DFT results

## ordered Al0.5In0.5N in R-3m
DFT (PBEsol) results
volume per atom: 10.4 Å3/atom

## Pb2SSe in Pmm2
PET-OMAD-S (machine-learned potential) results
volume per atom: 27.1 Å3/atom

## ordered W0.5Mo0.5Te2 in Cm, biaxially strained by -1% in the (100) plane
rev-vdW-DF2 results
calculated VBM–CBM gap: 0.86 eV

## As2Se3 in C2/m
PBE+D3(BJ) results
remark: without LO-TO splitting
top zone-centre optical mode: 241 cm⁻¹

## ZrVSi2 in Pmmm
DFT (PBE) results
calculated density: 5.271 g cm⁻³
mean distance to the closest neighbouring atom: 2.648 Å
a: 3.624 Å
b lattice parameter: 3.862 Å
cell length c: 4.465 Å
average distance from the V site to its 12 nearest neighbors: 2.825 Å

## B20 RuSi, biaxially strained by +3.6% in the (001) plane
DFT-LDA results
ΔE vs. the undeformed cell: 29.90 meV per atom
avg. in-plane stress (+ = tension): 9.993 GPa

## FePdSi4 in R-3m, biaxially strained by -0.75% in the (0001) plane
DFT (PBEsol) results
mean density of states in a window of roughly ±0.2 eV centred on EF: 0.362 states/eV per atom
ΔE vs. the undeformed cell: 0.794 meV per atom
avg. in-plane stress (+ = tension): -1.477 GPa

## ScInGa2O6 in R3
r2SCAN meta-GGA results
remark: doubtful
hole effective mass (harmonic mean over directions): 1.950 m_0

## ordered CsSnCl1.5Br1.5 in P-4m2
HSE06@PBE results
calculated minimum direct energy gap: 1.237 eV
expt.: CsSnCl1.5Br1.5 (alloy, Pm-3m): band gap 2.26 eV (diffuse reflectance)

## rutile ZnF2
DFT (PBEsol) results
remark: doubtful
volume per atom: 11.7 Å3/atom
expt.: volume 11.56 Å³/atom (293 K, diffraction)

## SnPtSe4, free-standing 2D crystal, biaxially strained in plane by +1%
DFT (PBEsol) results
mean distance to the closest neighbouring atom: 2.545 Å
vertical distance between the top and bottom atoms: 2.965 Å
minimum first-shell coordination distance d_min of Se: 2.511 Å
largest Se–ligand distance in the first coordination shell: 2.713 Å

## B2 CoFe
MACE-MPA-0 (machine-learned potential) results
volume per atom: 11.7 Å3/atom
expt.: volume 11.66 Å³/atom (diffraction)

## SnSb2Te4, free-standing 2D crystal, biaxially strained in plane by -1.2%
r2SCAN meta-GGA results
ionization potential: 4.86 eV

## 3C-SiC in F-43m
SCAN results
CBM effective mass: 0.29 m_0
expt.: electron mass 0.31 m_e (zincblende)

## 2H-CuInO2 in P63/mmc, [11-20], [0001] shear strain component = +1.2%
r2SCAN meta-GGA results
lowest zone-centre optic mode frequency (negative when imaginary): 37.45 cm⁻¹

## 2H graphite (C), biaxially strained by +0.5% in the (0001) plane
r2SCAN+rVV10 results
remark: without LO-TO splitting
top zone-centre optical mode: 1573 cm⁻¹
expt.: unstrained C (graphite, P63/mmc): highest zone-centre phonon 1587 cm⁻¹ (single crystal, E1u mode, infrared-active)